First-principles data

We ran DD-r²SCANH on cubic dimagnesium silicide (Mg2Si) (#225) (geometry optimized with r2SCAN) and found that its calculated energy gap is 0.70 eV. In experiments on it, the band gap is 0.77 eV (antifluorite, 0 K).
We ran r²SCANh on monoclinic BiTl2P2S7 (#15) (based on the r²SCAN-rVV10 crystal structure) and found that its calculated energy gap is 2.84 eV.
We ran vdW-DF3-opt2 on indium(III) arsenide (InAs) and found that its bulk modulus B0 is 52 GPa. As measured, it has a bulk modulus of 58 GPa.
When cubic nickel monoxide is calculated with RPBE (remark: without LO-TO splitting), the ω_max(Γ) is 308 1/cm. As measured, NiO (Fm-3m) has a highest zone-centre phonon of 399 cm⁻¹ (at room temperature, by infrared reflectivity, on a single crystal).
We ran rVV10 on cerussite (lead(II) carbonate) and found that its formation energy from the elements is -1.50 eV atom⁻¹. When PbCO3 (Pnma) is measured, the formation enthalpy is -1.449 eV/atom (orthorhombic, 298 K).
We ran SCAN on orthorhombic chromium diantimonide (CrSb2) (#58) and found that its atomic volume is 22.9 Å^3/atom. In the lab, CrSb2 (Pnnm) shows a volume of 22.59 Å³/atom (diffraction).
We ran r²SCAN on monoclinic Ba6SbB3S12 (#14) and found that its lattice parameter a is 12.987 Å, its unit-cell edge length b is 21.230 Å, its c is 8.500 Å and its interaxial angle β is 101.90 deg.
We ran HSE06+D3 on NbPt3 (P21/m) and found that its formation energy from the elements is -0.82 eV atom⁻¹.
We ran GGA-PBEsol on B2 AgY and found that its formation energy from the elements is -0.35 eV atom⁻¹. Experiment gives AgY (Pm-3m) a formation enthalpy of -53.6 kJ/mol, or -0.278 eV/atom.
We ran OFR2 on D022 titanium trialuminide and found that its formation energy from the elements is -0.41 eV atom⁻¹. Experiment gives TiAl3 (I4/mmm) a formation enthalpy of -34 kcal/mol.
We ran rev-vdW-DF2 on La2S3 (Pnma) and found that its atomic volume is 24.7 Å^3/atom. In the lab, it shows a volume of 25.78 Å³/atom (diffraction).
When rock salt tantalum monocarbide is calculated with OFR2, the bulk modulus B0 is 337 GPa. In the lab, TaC (Fm-3m) shows a bulk modulus of 344 GPa (room-temperature experiment of Brown et al. 1966).